DFT results

Calculations on ZrNb2MoN4 in P-3m1 (+1% biaxial strain in the (11-20) plane) with PET-OMAD-S (machine-learned potential) yield a cell volume per atom of 10.9 Å³ per atom.

Calculations on Hf3ZrO8 in P-42m with CHGNet 0.3.0 (machine-learned potential) yield a cell volume per atom of 11.4 Å³ per atom.

Calculations on InGaAsSb in P3m1 with PET-MAD-S 1.6 (machine-learned potential) yield a cell volume per atom of 28.8 Å³ per atom.

With MACE-MPA-0 (machine-learned potential), we obtain for TaVSe5 in I4mm (at 6 GPa) a cell volume per atom of 24.0 Å³ per atom.

With GGA-PBEsol, we obtain for rubidium magnesium fluoride in Pm-3m a cell volume per atom of 13.4 Å³ per atom.

With MACE-MPA-0 (machine-learned potential), we obtain for InY2AlN4 in P3m1 (P3m1 order with 30% unlike pairs) a cell volume per atom of 16.0 Å³ per atom.

Calculations on GeSi2O6 in C222 (+1.5% biaxial strain in the (001) plane) with PBE+D3(BJ) yield a cell volume per atom of 14.8 Å³ per atom.

With r²SCAN, we obtain for Zn2BiBr in R-3m a cell volume per atom of 24.8 Å³ per atom.

Calculations on LiAsI4 in C2/m with PBE+D3(BJ) yield a cell volume per atom of 32.3 Å³ per atom.

With GGA-PBEsol, we obtain for Y2HfGeO7 in Cm a cell volume per atom of 14.9 Å³ per atom.

Calculations on Cu5F3Cl2 in R-3m (at 3 GPa) with MACE-MPA-0 (machine-learned potential) (remark: doubtful: it relaxed to a cell whose proportions differ from the given one's by over 8%) yield a cell volume per atom of 13.1 Å³ per atom.

Calculations on GeGa2Te4 in I-4m2 with GGA-PBE yield a cell volume per atom of 28.1 Å³ per atom.

With DFT-LDA, we obtain for α-cristobalite silica a cell volume per atom of 12.0 Å³ per atom. As measured, SiO2 (P41212) has a volume of 14.35 Å³/atom (diffraction).

With PBE+U, we obtain for Ca4NiFe8O17 in P1 a cell volume per atom of 12.0 Å³ per atom.

With PBE+D3(BJ), we obtain for vanadium oxytrifluoride in Pnc2 a cell volume per atom of 13.8 Å³ per atom. When VOF3 (P21/c) is measured, the volume is 13.02 Å³/atom (183 K, diffraction).

Calculations on NdMn2P2 in C2 with GGA-PBE yield a cell volume per atom of 16.6 Å³ per atom.

With GGA-PBEsol, we obtain for RuCo3GeSi3 in R3 (-0.75% biaxial strain in the (0001) plane) a cell volume per atom of 11.4 Å³ per atom.

With CHGNet 0.3.0+D3(BJ) (machine-learned potential), we obtain for YIn2Al2N5 in Cm (-2% uniaxial strain along [010]) a cell volume per atom of 13.7 Å³ per atom.

Calculations on In3AlP2As2 in Cm with DFT-LDA yield a cell volume per atom of 24.8 Å³ per atom.

With MACE-MPA-0 (machine-learned potential), we obtain for LiIrF6 in R-3 a cell volume per atom of 14.4 Å³ per atom. In the lab, it shows a volume of 12.60 Å³/atom (diffraction).

With vdW-DF, we obtain for MgSO in R3m a cell volume per atom of 15.7 Å³ per atom.

With GGA-PBEsol, we obtain for BaCaHf2O6 in Pmm2 a cell volume per atom of 14.0 Å³ per atom.

With PET-MAD-S 1.6+D3(BJ) (machine-learned potential), we obtain for In2SeS in P-6m2 a cell volume per atom of 27.8 Å³ per atom.

With GGA-PBE, we obtain for YScAlN3 in I4mm (at 9 GPa) a cell volume per atom of 11.4 Å³ per atom.

With PET-OMAD-S (machine-learned potential), we obtain for SiTi in I-4m2 a cell volume per atom of 15.5 Å³ per atom.

Calculations on mercurous chloride in I4/mmm with rev-vdW-DF2 yield a cell volume per atom of 27.7 Å³ per atom. Measurements on it find a volume of 27.35 Å³/atom (diffraction).

Calculations on wurtzite gallium nitride (at 9 GPa) with GGA-PBE yield a cell volume per atom of 11.2 Å³ per atom. Experimentally, GaN (P63mc) at ambient pressure has a volume of 11.52 Å³/atom (diffraction).

With GGA-PBE, we obtain for CoNiSi2 in P21 (+3% uniaxial strain along [001]) a cell volume per atom of 11.2 Å³ per atom.

With GFN1-xTB (tight binding), we obtain for In2Al3NAs4 in R3m a cell volume per atom of 21.6 Å³ per atom.

Calculations on In3Pb in Cmmm with GGA-PBEsol yield a cell volume per atom of 26.8 Å³ per atom.

Calculations on Sc5AlN6 in C2/m with GGA-PBEsol yield a cell volume per atom of 10.7 Å³ per atom.

With GGA-PBE, we obtain for Zn3SSeTe in P3m1 (+1.5% biaxial strain in the (11-20) plane) a cell volume per atom of 24.7 Å³ per atom.